Computed values

Crystal	Space group	experiment	Functional	Remark	Result
CdFeI₄	I4̄	-	r2SCAN+U+rVV10	-	quadrupole coupling size (I) 546 MHz; highest NQR line (I) 151 MHz
KCdSbSe₃	P2₁/m	-	r2SCAN+rVV10	-	energy above hull 36 meV/atom; cohesive energy 2.94 eV/atom; density 4.66 g/cm³; formation energy with spin-orbit coupling -0.743 eV/atom
ScTiP	P4/nmm	-	DFT (r2SCAN)	metallic, and in good metals electrons carry most of the heat	electronic thermal conductivity by Wiedemann Franz at 300 K 17 W/(m K); bulk over shear modulus 1.58; longitudinal sound speed 7.52 km/s; transverse sound speed 4.40 km/s; mean sound speed 4.88 km/s; Debye temperature 569 K; minimum lattice thermal conductivity 1.4 W/(m K)
Ba₂TiVS₆	P3̄m1	-	DFT (r2SCAN)	-	theoretical least direct gap 0.27 eV
rock salt EuTe	-	-	r2SCAN+rVV10	-	sunlight absorbed by an opaque piece 78 %; daylight through a 10 nm film 75 %; mean interband ε2 from 800 to 2500 nm 5.0
CaNi₂Zn₃	P6/mmm	-	DFT (r2SCAN)	-	mean Bader charge (Ca) 1.37 e; mean Bader charge (Ni) -0.50 e; mean Bader charge (Zn) -0.12 e
LiBaMg₂AlSi₃O₁₀F₂	P1	-	DFT (r2SCAN)	-	electron mass (at 10° from the normal to the ac plane) 0.51 m_e; electron mass (at 4° from a) 0.52 m_e; electron mass (normal to the ab plane) 0.67 m_e
SrPd3Al2	P6/mmm	-	DFT (r2SCAN)	-	permittivity at 633 nm (ε1) -15; permittivity at 633 nm (ε2) 12
K₃Ta₂S₁₁	C2/c	K3Ta2S11 (P21/c): band gap = 2.21 eV (powder, diffuse reflectance)	hybrid DFT (HSE06)	-	theoretical band gap 2.60 eV
Cs2LiCu3F12	R-3m	-	DFT (r2SCAN)	-	mean electron effective mass 16.00 electron masses
Ba₂GeSi	Amm2	-	DFT (r2SCAN)	-	bulk modulus 34 GPa
KBeInCl₄	P2₁/m	-	r2SCAN+rVV10	-	field gradient Vzz (K) -1.33 ×10²¹ V/m²; field gradient's asymmetry (K) 0.51; quadrupole coupling size (K) 1.95 MHz; highest NQR line (K) 1.01 MHz; field gradient Vzz (Be) -0.04 ×10²¹ V/m²; field gradient's asymmetry (Be) 0.11
FePa₄O₁₀	I4/m	-	DFT (r2SCAN)	-	volume 12.9 Å³ per atom
Pd9ZnBi2	P4/mmm	-	DFT (r2SCAN)	-	nearest neighbours (Pd–Pd) 2.73 Å; nearest neighbours (Pd–Zn) 2.73 Å; nearest neighbours (Pd–Bi) 2.83 Å
CsCrW₂O₈	P3̄m1	-	r2SCAN+U	-	net magnetic moment 0.00 μB per atom
RbH3Te	Pnnm	-	DFT (r2SCAN)	-	field gradient Vzz (Rb) 1.00 ×10²¹ V/m²; field gradient's asymmetry (Rb) 0.24; quadrupole coupling size (Rb) 3.22 MHz; highest NQR line (Rb) 1.62 MHz; field gradient Vzz (Te) 85.0 ×10²¹ V/m²; field gradient's asymmetry (Te) 0.06
La₆AuN	R3̄	-	DFT (r2SCAN)	-	net spin moment (with spin-orbit coupling) 1.89 μB per formula unit
LaRuAsF	P4/nmm	-	DFT (r2SCAN)	-	absorption of a small sphere in water (400 to 700 nm) 16 μm²/μm³; absorption of a small sphere in water (700 to 1350 nm) 3.4 μm²/μm³
Na₂Sb₂(C₂O₄)F₆	C2/c	-	DFT (r2SCAN)	-	elastic constant (C11) 69.6 GPa; elastic constant (C12) 26.0 GPa; elastic constant (C13) 14.6 GPa; elastic constant (C22) 63.9 GPa; elastic constant (C23) 14.0 GPa; elastic constant (C33) 33.8 GPa
CsAmCl₆	R3̄m	-	r2SCAN+rVV10	-	formation energy -1.80 eV per atom
Ca₃Ni₂Sn₄	C2/m	-	DFT (r2SCAN)	-	mean Bader basin volume (Ca) 14.9 Å³; mean Bader basin volume (Ni) 18.6 Å³; mean Bader basin volume (Sn) 33.1 Å³
Sc₃FeAl₃Sn₂	P6̄2m	-	DFT (r2SCAN)	-	plasma frequency 0.63 eV; rms Fermi velocity 1.93 ×10⁵ m/s; resistivity times mean free path 285 ×10⁻¹⁶ Ω m²; lowest plasma frequency 0.56 eV; highest plasma frequency 0.74 eV; resistivity times mean free path along best axis 205 ×10⁻¹⁶ Ω m²
Ba3Ga2Sn4	C2/m	-	DFT (r2SCAN)	-	nearest neighbours (Ga–Sn) 2.77 Å; nearest neighbours (Ba–Ga) 3.41 Å; nearest neighbours (Ba–Sn) 3.46 Å
Y2Ir4ZnSn3	P-4m2	-	DFT (r2SCAN)	-	colour CIELAB (L*) 77; colour CIELAB (a*) -1; colour CIELAB (b*) 3; colour CIELAB (C*) 3